DFT results

Crystal; Symmetry; lab value; Theory; Remark; Debye temperature (elastic) [K]
Rb4HI3; Cmmm; -; PBEsol; -; 117.3
monoclinic La2MoWN6; Pm; -; SevenNet-l3i5 (machine-learned potential); doubtful; 334.9
rhombohedral Zr2ZnN; R-3m; -; PBEsol; -; 387.9
orthorhombic Cu2SiS3; Imm2; -; HSEsol; -; 398.7
monoclinic Mo3Ni2; C2/m; -; PBEsol; -; 452.5
monoclinic Al2BNP2; Cm; -; PBEsol; -; 732.7
orthorhombic CaTlAlS4; Cmcm; -; PBEsol; -; 217.1
rhombohedral SbLaO3; R3m; -; r2SCAN; -; 212.5
orthorhombic Al3SbTe2; Immm; -; PBEsol; -; 295.0
orthorhombic Li2CdCl2Br2; Cmmm; -; PBEsol; -; 203.3
monoclinic Ga3AlN2P2; Cm; -; PET-OMat-S+D3(BJ) (machine-learned potential); -; 506.4
hexagonal SrAgSb; P-6m2; SrAgSb (P63/mmc): Debye temperature = 243 K (polycrystal, from elastic constants, from room-temperature ultrasonic sound velocities); LDA; -; 232.8
SrCaO2; R-3m; -; PBEsol; -; 520.3
Ga3BP4; Amm2; -; GFN1-xTB (tight binding); -; 414.2
rhombohedral YTlSTe; R3m; -; PBEsol; -; 179.5
Al2SiTe; I-42d; -; LDA; -; 337.2
hexagonal K2ZrH6; P-62m; -; PBEsol; -; 430.6
trigonal CaAg2Te2; P-3m1; -; LDA; -; 174.8
rhombohedral InGa4P2Sb3; R3m; -; PBEsol; -; 280.0
Ca2LaTaSe6; R-3; -; PBEsol; -; 232.0
rhombohedral Ti2Ni2GeSi; R3m; -; PBEsol; -; 542.0
monoclinic AgHg2InSe4; Cm; -; PBEsol; -; 154.7
Ca2AuAg; P4/mmm; -; PBEsol; -; 205.5
rhombohedral Cd3MnSe4; R3m; -; HSE12s; not the ground state; 197.1